First-principles data

| Formula | Symmetry | System | Theory | Remark | Result | measured |
|---|---|---|---|---|---|---|
| Ca2LaNbO6 | R3, no. 146 | S at the O position (S_O) (next to 2 Ca, 1 La and 1 Nb), 1/18 substitution | rSCAN | - | calculated largest eigenvalue gap in the neighborhood of the Fermi level 3.283 eV; calculated gap between the highest occupied and lowest unoccupied levels 3.283 eV | - |
| RuSi15Ge16 | I-43m | - | DFT-LDA | - | calculated largest eigenvalue gap in the neighborhood of the Fermi level 0.514 eV; calculated gap between the highest occupied and lowest unoccupied levels 0.514 eV | - |
| wolframite-type NiMoO4 | - | Li at the Ni position (Li_Ni), dopant: Li, 12.5% | HSE06 hybrid DFT | not the ground state | calculated largest eigenvalue gap in the neighborhood of the Fermi level 2.643 eV; calculated gap between the highest occupied and lowest unoccupied levels 0.000 eV; total magnetization of the cell 13 μB; maximum local spin moment 1.687 μB | undoped NiMoO4 (P2/c): band gap 1.7 eV (polycrystal, 295 K, optical reflectance edge) |
| Y3Ag3SnSe8 | R-3m | - | GAM | - | calculated largest eigenvalue gap in the neighborhood of the Fermi level 0.605 eV; calculated gap between the highest occupied and lowest unoccupied levels 0.000 eV | - |